Calculated properties

| compound | symmetry | system | functional | remark | result | observed |
|---|---|---|---|---|---|---|
| tetragonal B3AsSb2 | I-4m2 | - | DFT-PBE | without LO-TO splitting | highest Γ-point phonon frequency 639 cm⁻¹ | - |
| tetragonal TaP4 | P4/mmm | - | DFT-HSE06 | - | calculated VBM–CBM gap 0.00 eV | - |
| orthorhombic Mg3Sb2As2P2 | Cmm2 | [010] axis strained by +1%, remaining dimensions unchanged | DFT-PBEsol | - | density of states N(E) averaged over approximately EF ± 0.2 eV 0.249 states/eV per atom; elastic strain energy 0.430 meV per atom; uniaxial stress (tension positive) 0.623 GPa | - |
| trigonal Co2AlPb2 | P-3m1 | +1% (0001) biaxial strain | DFT (LDA) | - | lattice parameter along the a axis 4.032 angstrom; density 10.20 g/cc; average distance from each atom to its closest neighbor 2.515 angstrom; minimum first-shell coordination distance d_min of Al 2.413 angstrom; longest Al–neighbour distance in the first coordination sphere 2.413 angstrom; out-of-plane strain normal to (0001) -1.511 % | - |
| InGa2Sb2As | P3m1 | at 6 GPa | PBE0@PBE | - | calculated direct gap Eg,dir 1.586 eV | - |
| tetragonal GeSc2Se2Te2 | I-4m2 | +2.25% strain applied along the [100] axis | DFT-r2SCAN | - | average electron effective mass 0.41 m_e | - |
| Hf2TiVO8 | Cm | -2% biaxial strain in the (100) plane | DFT-PBEsol | - | average volume per atom 12.7 Å³ per atom | - |
| hexagonal yttrium(III) chloride | P63/m | under 2 GPa | DFT-r2SCAN | - | lattice parameter along the a axis 7.255 angstrom; unit-cell parameter c 4.008 angstrom; density 3.549 g/cc; average distance from each atom to its closest neighbor 2.772 angstrom; minimum first-shell coordination distance d_min of Y 2.772 angstrom; longest Y–neighbour distance in the first coordination sphere 2.883 angstrom | YCl3 (C2/m) at ambient pressure: density 2.67 g/cm³ |
| orthorhombic YSc2In2N5 | Imm2 | -0.8% (001) biaxial strain | DFT-r2SCAN | without LO-TO splitting | highest Γ-point phonon frequency 617 cm⁻¹ | - |
| tetragonal hafnium(II) hydride | I4/mmm | lattice fixed to that of TiH2 | DFT-r2SCAN | doubtful | Fermi-surface average of vF 4.803 10⁵ m/s | - |
| 9R-barium metagermanate | R-3m | - | DFT-PBEsol | - | density 6.611 g/cc; average distance from each atom to its closest neighbor 2.094 angstrom; lattice parameter along the a axis 5.657 angstrom; unit-cell parameter c 21.04 angstrom; minimum Ba–neighbor distance d_min 2.828 angstrom | BaGeO3 (hexagonal): density 4.73 g/cm³ |
| L12 Ni3Ge | - | - | DFT (LDA) | - | Fermi-surface average of vF 1.691 10⁵ m/s | - |
| zinc gallium oxide spinel | - | - | DFT-PBEsol | - | ΔEf -1.86 eV atom⁻¹ | - |
| AgO | P21/c | -0.8% biaxial strain in the (001) plane | WC | doubtful | average volume per atom 12.9 Å³ per atom | unstrained AgO (P21/c): volume 13.33 Å³/atom (diffraction) |
| rhombohedral LiZn | R-3m | - | PET-MAD-S 1.6 (machine-learned potential) | - | ΔEf -0.12 eV atom⁻¹ | - |
| SbFeNi2O6 | R3 | +2% biaxial strain in the (0001) plane | DFT-PBE | doubtful | magnetic moment per atom 0.50 Bohr magnetons per atom | - |
| LaMn2Si2 | I4/mmm | +1.5% biaxial strain in the (001) plane | DFT-PBEsol | - | out-of-plane strain normal to (001) -1.617 % | - |
| Ba2SnTiO6 | P4/mmm | at 6 GPa | DFT-r2SCAN | doubtful | average electron effective mass 0.70 m_e | - |
| orthorhombic Fe2CoNi | Pmmm | -0.5% strain applied along the [010] axis | DFT (LDA) | doubtful | elastic strain energy 0.116 meV per atom; uniaxial stress (tension positive) -1.091 GPa | - |
| rhombohedral ScZnInO4 | R3m | +1.5% (0001) biaxial strain | PBEsol0 | - | calculated VBM–CBM gap 3.98 eV | - |
| TbMnSi2 | Pnma | - | DFT-PBE | - | ΔEf -0.53 eV atom⁻¹ | - |
| Ti4V3N7 | C2/m | +2% uniaxial strain along [100], other dimensions held | PET-OMAD-S (machine-learned potential) | - | elastic strain energy 4.711 meV per atom; uniaxial stress (tension positive) 8.448 GPa | - |
| monoclinic ordered Sn0.25Si0.25Ge0.5O2 | C2/m | ordered C2/m structure with 33% unlike-atom pairs | DFT-PBE | - | average electron effective mass 0.23 m_e | - |
| trigonal ordered Mg0.25Cd0.5Zn0.25O | P3m1 | - | MACE-MPA-0+D3(BJ) (machine-learned potential) | - | average volume per atom 14.2 Å³ per atom | - |